Simulation summary

cubic indium(III) phosphide [F-43m], pressurized to 6 GPa by DFT (LDA) -> elastic tensor component C44 45.07 GPa, Hill-averaged Poisson ratio 0.349, polycrystalline P-wave velocity 5.180 km s⁻¹, transverse elastic wave velocity in the polycrystal 2.494 km s⁻¹, Debye characteristic temperature from elastic data 293.1 K; vs measured: InP (F-43m) at ambient pressure: longitudinal speed of sound 5.13 km/s, Debye temperature 420 K; InP (cubic ZnS structure, F-43m) at ambient pressure: C44 46 GPa; InP (zincblende, F-43m): Poisson's ratio 0.37 (single crystal, 300 K, stress and strain within (111) plane, derived from measured elastic constants, ultrasound velocity); InP (zincblende, F-43m) at ambient pressure: transverse speed of sound 3.1 km/s (300 K)
zinc-blende ZnSe [F-43m] by DFT-PBE -> calculated direct gap E_g,dir 1.083 eV; vs measured: band gap 2.58 eV (298 K, direct)
WRu2Al [Fm-3m] by DFT-PBEsol -> bulk modulus B 280 GPa
Li2CN2 (lithium carbodiimide) [I4/mmm], uniaxially strained by +2% along [001] by DFT-r2SCAN -> electron effective mass 0.70 m_0
Na2ICl [P4/mmm] by DFT-PBEsol -> calculated bandgap 4.0 eV
1T-tin(IV) sulfide, pressurized to 1.5 GPa by DFT (LDA) -> volume 21 Å^3/atom
zinc-blende AlP [F-43m], at 3 GPa by PBE0 -> calculated bandgap 2.9 eV; vs measured: AlP (F-43m) at ambient pressure: band gap 2.45 eV (300 K, indirect)
PdTe2 [P-3m1], +1.6% biaxial strain in the (0001) plane by DFT-PBEsol -> electron-phonon resistivity at 300 K 19 μΩ-cm; vs measured: unstrained PdTe2 (P-3m1): resistivity 23 μΩ cm (single crystal, 295 K, electrical transport)
Na2O [Fm-3m], at 10 GPa by PBE+D3 -> electron effective mass 0.37 m_0
B19 MoIr [Pmma] by DFT-PBEsol -> λ 0.467, electronic MFP λ_e (T = 300 K) 7.815 nm
TaP (tantalum phosphide) [I41md], pressurized to 8 GPa by DFT-PBEsol (remark: without LO-TO splitting) -> ω_max(Γ) 426 cm^-1; vs measured: TaP (I41md) at ambient pressure: highest zone-centre phonon 411 cm⁻¹ (single crystal, Raman at room temperature)
GaBP2 [R3m], [0001], [1-100] shear strain component = +1.8% by DFT-PBEsol -> polycrystalline P-wave velocity 7.605 km s⁻¹, transverse elastic wave velocity in the polycrystal 4.609 km s⁻¹, Debye characteristic temperature from elastic data 606.8 K
GaAl2N3 [I-4m2] by DFT-r2SCAN -> formation enthalpy -1.3 eV atom⁻¹
Ag2CuIn [I-4m2] by DFT-PBEsol -> elastic tensor component C33 126.3 GPa, elastic tensor component C44 49.09 GPa, intraband plasma frequency ω_p (isotropic average) 8.735 eV, Drude ħω_p (ab-plane component) 8.774 eV, c-axis Drude plasma frequency 8.656 eV, bulk resistivity × MFP, directional mean 8.408 10⁻¹⁶ Ω m²
NiAl3 (nickel trialuminide) [P-6m2] by DFT-PBEsol (remark: without LO-TO splitting) -> ω_max(Γ) 354 cm^-1
HgAl2S4 [I-4] by DFT-PBEsol -> elastic tensor component C33 59.69 GPa, elastic tensor component C44 32.58 GPa, Hill-averaged Poisson ratio 0.268, polycrystalline P-wave velocity 4.155 km s⁻¹, transverse elastic wave velocity in the polycrystal 2.341 km s⁻¹, Debye characteristic temperature from elastic data 276.2 K
Sc2GaN3 [I4/mmm] by DFT-PBEsol -> volume 11 Å^3/atom
NaTaAs2 [R-3m] by DFT-r2SCAN -> ρ 6.985 g/cm³, average nearest-neighbor distance 2.711 Å, unit-cell edge length a 3.626 Å, unit-cell parameter c 22.16 Å, As-site bond length averaged over the 3 nearest neighbours 2.624 Å
Cu3Au-type PdCu3 by DFT-PBEsol (remark: doubtful) -> mean Fermi speed 6.226 10⁵ m/s
WTiC2 [P-4m2], cell parameters taken from WSiC2 by SCAN -> calculated bandgap 0.0 eV
LaRu2P2 [I4/mmm] by DFT-PBEsol -> product of resistivity and electron mean free path along the c direction 8.203 10⁻¹⁶ Ω m²
Pb2TeS [P4/mmm] by DFT-PBEsol -> G_VRH 28.58 GPa, Young's modulus E in the Hill approximation 72.38 GPa, Γ-point frequency of the computational cell's topmost phonon branch 113.7 cm^-1, Hill-averaged Poisson ratio 0.267, polycrystalline P-wave velocity 3.346 km s⁻¹, transverse elastic wave velocity in the polycrystal 1.888 km s⁻¹
LiHF2 (lithium hydrogen difluoride) [R-3m] by DFT-PBE -> volume 9 Å^3/atom
W2CSi [P-6m2] by PET-OMAD-S (machine-learned potential) -> elastic tensor component C44 241.1 GPa, Hill-averaged Poisson ratio 0.263, polycrystalline P-wave velocity 5.993 km s⁻¹, transverse elastic wave velocity in the polycrystal 3.400 km s⁻¹, Debye characteristic temperature from elastic data 486.9 K
Ta3NbC4 [Cmmm] by DFT-r2SCAN (remark: without LO-TO splitting) -> ω_max(Γ) 671 cm^-1
PbBrCl (lead chlorobromide) [P4/nmm] by DFT-PBEsol -> volume 29 Å^3/atom
ZnCu [Pmma], cell parameters taken from AlCu by DFT-PBE -> density of electronic states g(E) within roughly 0.2 eV on either side of the Fermi level 0.297 states/eV per atom
w-boron nitride, (10-10)-plane biaxial strain: +2% by DFT-PBEsol -> volume 6 Å^3/atom; vs measured: unstrained BN (F-43m): volume 5.91 Å³/atom (diffraction)
PbMgSeTe [R3m] by DFT-PBEsol -> formation enthalpy -0.7 eV atom⁻¹
ringwoodite (magnesium orthosilicate) by DFT-PBEsol (remark: without LO-TO splitting) -> ω_max(Γ) 810 cm^-1; vs measured: highest zone-centre phonon 837 cm⁻¹ (spinel, powder, micro-Raman)
rock-salt zinc(II) oxide [Fm-3m] by PBE+D3 -> volume 10 Å^3/atom; vs measured: ZnO (P63mc): volume 11.90 Å³/atom (293 K, diffraction)
zinc-blende gallium(III) arsenide [F-43m], uniaxially strained by -1.5% along [001] by DFT-PBEsol -> volume 23 Å^3/atom; vs measured: unstrained GaAs (F-43m): volume 22.59 Å³/atom (diffraction)